DFT results

According to r2SCAN and r2SCAN+rVV10, cotunnite (PbCl2) (Pnma) has an ε_∞ of 4.72, an ε_ion of 27.0, an optical refractive index of 2.17, a refractive index anisotropy (Δn) of 0.059, an optical reflectivity at photon energies below E_g of 0.137 and an α_e of 10.2 Å³ per formula unit. Experiment gives it an electronic permittivity of 4.5 (square of refractive index) and a refractive index of 2.217 (293 K).
At the r2SCAN and HSE06 level, PdRuF6 (No. 148) shows an ε_∞ of 3.30, an ε_ion of 2.35, an optical refractive index of 1.82, a refractive index anisotropy (Δn) of 0.074, an optical reflectivity at photon energies below E_g of 0.084 and an α_e of 10.9 Å³ per formula unit.
According to HSE06, Ca2Ru3O8 (No. 12) has an ε_∞ of 5.39, an optical refractive index of 2.32, a refractive index anisotropy (Δn) of 0.681, an optical reflectivity at photon energies below E_g of 0.158 and an α_e of 23.6 Å³ per formula unit.
According to HSE06, Ba2V2O7 (No. 12) has an ε_∞ of 3.17, an optical refractive index of 1.78, a refractive index anisotropy (Δn) of 0.032, an optical reflectivity at photon energies below E_g of 0.079 and an α_e of 20.2 Å³ per formula unit.
At the HSE06 level, TiAs2O7 (No. 15) shows an ε_∞ of 3.69, an optical refractive index of 1.92, a refractive index anisotropy (Δn) of 0.097, an optical reflectivity at photon energies below E_g of 0.100 and an α_e of 14.3 Å³ per formula unit.
According to HSE06, LiV2O5 (No. 31) has an ε_∞ of 4.11, an optical refractive index of 2.03, a refractive index anisotropy (Δn) of 0.356, an optical reflectivity at photon energies below E_g of 0.115 and an α_e of 11.5 Å³ per formula unit.
At the r2SCAN level, Y2ScN3 (No. 71) (remark: has imaginary modes) shows an ε_∞ of 9.92, an optical refractive index of 3.15, a refractive index anisotropy (Δn) of 0.037, an optical reflectivity at photon energies below E_g of 0.268, an α_e of 14.6 Å³ per formula unit and a wavenumber of the highest-lying longitudinal polar phonon of 599 1/cm.
According to r2SCAN, Sr3B2S6 (C2/c) has an ε_∞ of 4.19, an ε_ion of 4.82, an optical refractive index of 2.05, a refractive index anisotropy (Δn) of 0.186, an optical reflectivity at photon energies below E_g of 0.118 and an α_e of 31.7 Å³ per formula unit.
According to r2SCAN, Ba4ZrTi3O12 (R-3m) (remark: has imaginary modes) has an ε_∞ of 4.75, an optical refractive index of 2.18, a refractive index anisotropy (Δn) of 0.082, an optical reflectivity at photon energies below E_g of 0.138, an α_e of 37.5 Å³ per formula unit and a wavenumber of the highest-lying longitudinal polar phonon of 785 1/cm.
According to r2SCAN+rVV10 and HSE06, Cu2(OH)3Cl (No. 11) has an ε_∞ of 3.22, an ε_ion of 3.72, an optical refractive index of 1.79, a refractive index anisotropy (Δn) of 0.055, an optical reflectivity at photon energies below E_g of 0.081 and an α_e of 9.76 Å³ per formula unit. In experiments on it, the refractive index is 1.846 (at 589 nm, greatest principal value). In experiments on Cu2(OH)3Cl (atacamite, Pnma), the size of the birefringence is 0.047 (single crystal, at 589 nm).
At the r2SCAN and r2SCAN+rVV10 level, K2Se3 (No. 36) shows an ε_∞ of 5.76, an ε_ion of 2.83, an optical refractive index of 2.40, a refractive index anisotropy (Δn) of 0.917, an optical reflectivity at photon energies below E_g of 0.170 and an α_e of 21.9 Å³ per formula unit.
According to HSE06, triclinic CuWO4 has an ε_∞ of 4.85, an optical refractive index of 2.20, a refractive index anisotropy (Δn) of 0.264, an optical reflectivity at photon energies below E_g of 0.141 and an α_e of 8.96 Å³ per formula unit. In the lab, it shows an electronic permittivity of 4.5 (along c, fit to index dispersion from interference fringes).
At the r2SCAN level, RbY(SeO3)Cl2 (P-1) shows an ε_∞ of 2.65, an ε_ion of 4.47, an optical refractive index of 1.63, a refractive index anisotropy (Δn) of 0.091, an optical reflectivity at photon energies below E_g of 0.057 and an α_e of 16.4 Å³ per formula unit.
According to HSE06, MnPt3Se8 (No. 166) has an ε_∞ of 15.3, an optical refractive index of 3.91, a refractive index anisotropy (Δn) of 1.454, an optical reflectivity at photon energies below E_g of 0.351 and an α_e of 53.2 Å³ per formula unit.
At the r2SCAN and r2SCAN+rVV10 level, cubic Cs3Sb (No. 225) shows an ε_∞ of 6.63, an ε_ion of 9.47, an optical refractive index of 2.57, a refractive index anisotropy (Δn) of 0.000, an optical reflectivity at photon energies below E_g of 0.194 and an α_e of 29.2 Å³ per formula unit. In the lab, Cs3Sb (phase not stated) shows a refractive index of 2.96 (at 532 nm).
According to HSE06, ZnSb2O4 (P42/mbc) has an ε_∞ of 4.27, an optical refractive index of 2.07, a refractive index anisotropy (Δn) of 0.075, an optical reflectivity at photon energies below E_g of 0.121 and an α_e of 13.6 Å³ per formula unit.
At the HSE06 level, beta-BiB3O6 shows an ε_∞ of 3.47, an optical refractive index of 1.86, a refractive index anisotropy (Δn) of 0.071, an optical reflectivity at photon energies below E_g of 0.091 and an α_e of 11.2 Å³ per formula unit. As measured, BiB3O6 (C2) has a refractive index of 1.7585 (single crystal, least principal value). As measured, BiB3O6 (monoclinic, C2) has an electronic permittivity of 3.3 (single crystal, along c, 300 K, polarized IR reflectivity).
According to HSE06, Ni5(PO4)4 (No. 2) has an ε_∞ of 4.25, an optical refractive index of 2.06, a refractive index anisotropy (Δn) of 0.428, an optical reflectivity at photon energies below E_g of 0.120 and an α_e of 35.5 Å³ per formula unit.
At the r2SCAN and HSE06 level, Y2IrO6 (P21/c) shows an ε_∞ of 5.13, an ε_ion of 10.9, an optical refractive index of 2.26, a refractive index anisotropy (Δn) of 0.068, an optical reflectivity at photon energies below E_g of 0.150 and an α_e of 16.2 Å³ per formula unit.
According to HSE06, MnSnRuO6 (No. 102) has an ε_∞ of 7.19, an optical refractive index of 2.68, a refractive index anisotropy (Δn) of 0.252, an optical reflectivity at photon energies below E_g of 0.208 and an α_e of 15.5 Å³ per formula unit.
At the HSE06 level, YSbF8 (No. 11) shows an ε_∞ of 2.17, an optical refractive index of 1.47, a refractive index anisotropy (Δn) of 0.038, an optical reflectivity at photon energies below E_g of 0.037 and an α_e of 9.05 Å³ per formula unit.
At the r2SCAN+U+rVV10 and HSE06 level, Rb3W2Cl9 (No. 194) shows an ε_∞ of 3.11, an ε_ion of 2.90, an optical refractive index of 1.76, a refractive index anisotropy (Δn) of 0.150, an optical reflectivity at photon energies below E_g of 0.076 and an α_e of 37.3 Å³ per formula unit.
According to HSE06, Zn2Mn3O8 (C2/m) has an ε_∞ of 5.65, an optical refractive index of 2.38, a refractive index anisotropy (Δn) of 0.432, an optical reflectivity at photon energies below E_g of 0.166 and an α_e of 19.3 Å³ per formula unit.
According to HSE06, cubic Rb2KCrF6 has an ε_∞ of 2.08, an optical refractive index of 1.44, a refractive index anisotropy (Δn) of 0.000, an optical reflectivity at photon energies below E_g of 0.033 and an α_e of 10.8 Å³ per formula unit.
At the HSE06 level, Ca2ZnMoN4 (No. 31) shows an ε_∞ of 5.22, an optical refractive index of 2.29, a refractive index anisotropy (Δn) of 0.208, an optical reflectivity at photon energies below E_g of 0.153 and an α_e of 16.8 Å³ per formula unit.
According to HSE06, LiBeN2H5F4 (No. 33) has an ε_∞ of 1.98, an optical refractive index of 1.41, a refractive index anisotropy (Δn) of 0.011, an optical reflectivity at photon energies below E_g of 0.028 and an α_e of 6.38 Å³ per formula unit. Experiment gives it a refractive index of 1.4005 (at 1064 nm, greatest principal value).
At the HSE06 level, K3OCl (No. 62) shows an ε_∞ of 2.45, an optical refractive index of 1.56, a refractive index anisotropy (Δn) of 0.002, an optical reflectivity at photon energies below E_g of 0.049 and an α_e of 10.2 Å³ per formula unit.
At the r2SCAN level, LaV3O9 (No. 20) shows an ε_∞ of 3.67, an ε_ion of 6.87, an optical refractive index of 1.92, a refractive index anisotropy (Δn) of 0.127, an optical reflectivity at photon energies below E_g of 0.099 and an α_e of 23.6 Å³ per formula unit.
According to r2SCAN, Ba2LaTaO6 (No. 12) has an ε_∞ of 4.31, an ε_ion of 34.2, an optical refractive index of 2.08, a refractive index anisotropy (Δn) of 0.019, an optical reflectivity at photon energies below E_g of 0.123 and an α_e of 20.3 Å³ per formula unit.
At the HSE06 level, Ti2VO3(PO4) (No. 1) shows an ε_∞ of 4.09, an optical refractive index of 2.02, a refractive index anisotropy (Δn) of 0.160, an optical reflectivity at photon energies below E_g of 0.114 and an α_e of 15.9 Å³ per formula unit.
At the HSE06 level, Zn3MoN4 (No. 31) shows an ε_∞ of 6.40, an optical refractive index of 2.53, a refractive index anisotropy (Δn) of 0.103, an optical reflectivity at photon energies below E_g of 0.188 and an α_e of 14.9 Å³ per formula unit.
At the HSE06 level, Ba4CaCu2O6(CO3) (No. 38) (remark: Its Cu is formally divalent, but has no moment here. Opposed spins weren't tried, and may lie lower and have a far wider gap, so this state and its values may be false) shows an ε_∞ of 3.72, an optical refractive index of 1.93, a refractive index anisotropy (Δn) of 0.111, an optical reflectivity at photon energies below E_g of 0.101 and an α_e of 30.9 Å³ per formula unit.